According to r²SCAN+rVV10, SbTeCl (P3m1, trigonal) has a calculated EP at the smallest direct gap of 0.72 eV and a calculated absorption onset offset E_onset − Eg of 0.44 eV.
At the r²SCAN+rVV10 level, HgAu2As2 (Cmcm, orthorhombic) shows a ρ of 10.23 g/cm³, an energy relative to competing phases of 16 meV atom⁻¹ and a cohesion energy of 2.90 eV atom⁻¹.
At the an optimally tuned hybrid (PBE-based, with a spin-orbit correction) level, lithium stannate (C2/c, monoclinic) shows a calculated Eg^dir − Eg (optimally tuned hybrid) of 0.06 eV.
At the PBEsol with the coupling to phonons level, Zr2RuRh (Fm-3m) shows a linear specific heat coefficient of 12.26 mJ/(mol K²).
According to GGA-PBEsol, Sn3YSb4 (Pm-3m, cubic) has a magnetic moment of 0.00 Bohr magnetons per atom.
At the HSE06 hybrid DFT level, perovskite RhBiO3 shows a calculated bandgap energy of 1.71 eV. Measurements on RhBiO3 (Pnma) find a band gap of 1.3 eV (powder, diffuse reflectance).
According to r2SCAN meta-GGA, In2Zn2N3F (P-4m2, tetragonal) has a minimum direct band gap in r2SCAN (starting point of the model) of 0.54 eV.
At the r²SCAN+rVV10 level, CaHBO3 (P21) shows an E_f of -2.60 eV atom⁻¹.